Benchmark for Tl2HgSnSe4 (I-42m)

Density: calculated: HSEsol 7.89 g/cm³; r2SCAN+rVV10 7.76 g/cm³; r²SCAN 7.47 g/cm³; HSE 7.39 g/cm³; GGA-PBE 7.22 g/cm³; HSE06+D3 8.14 g/cm³ | expt.: 7.7871 g/cm³ (tetragonal, X-ray density)
Lattice constant c: calculated: r²SCAN 6.988 Å; HSE 6.99 Å | expt.: 6.885 Å (tetragonal)
Band gap: calculated: GW (G0W0 from r2SCAN) 1.45 eV; HSE 1.13 eV; DD-r2SCANH with spin-orbit coupling 1.19 eV; r²SCAN 1.04 eV; HSEsol 0.99 eV; HSE06+D3 0.96 eV; GGA-PBE 0.78 eV; DD-RSH-CAM with spin-orbit coupling 0.99 eV; r2SCAN+rVV10 0.81 eV; an optimally tuned hybrid with spin-orbit coupling 1.03 eV; mBJ 1.02 eV | expt.: 1.26 eV
Lattice constant a: calculated: r²SCAN 8.148 Å; HSE 8.197 Å | expt.: 8.041 Å (tetragonal)